Computed values

compound & symmetry & system & functional & result & measured \\
\hline
TaSi$_2$ & P3$_2$12, no. 153 & Li$_{\mathrm{Si}}$ center, site fraction 1/18 & HSE06 & density of electronic states g(E) within roughly 0.4 eV on either side of the Fermi level 0.218 states/eV per atom & - \\
KNaTeBr6 & P312 & (11-20) surface, 7.3 Å film & EV93 & ionization energy 6.2 eV & - \\
Ca$_2$Pd$_4$InSb$_3$ & P$\bar{4}$m2, no. 115 & - & rev-vdW-DF2 & density of electronic states g(E) within roughly 0.4 eV on either side of the Fermi level 0.498 states/eV per atom & - \\
Ag & - & (311)-oriented surface, thickness t = 12.2 Å & TM & calculated band-gap energy 0.0 eV & bulk Ag (Fm-3m): band gap = 0 eV (a metal, no gap) \\
AlPdBaSi₂ & I4̄m2 & (100)-oriented surface, 8.6 Å thick film & r2SCAN & average nearest-neighbor distance ⟨d$_{NN}$⟩ 2.664 angstrom; extent of the slab's atomic coordinates along the surface normal 7.108 angstrom; minimum atomic pair distance r$_{min}$ 2.413 angstrom & - \\
Ru2CoNiAl4 & I4/mmm & (100) surface, 10.4 Å film & rev-vdW-DF2 & work function φ 5.0 eV & - \\
HfTi$_3$VN$_5$ & Cm, no. 8 & - & r2SCAN & density of electronic states g(E) within roughly 0.4 eV on either side of the Fermi level 0.398 states/eV per atom & - \\
Ta4Nb & I4/m & neutral Ta vacancy, 25-atom cell & HSE06 & density of electronic states g(E) within roughly 0.4 eV on either side of the Fermi level 1.075 states/eV per atom & - \\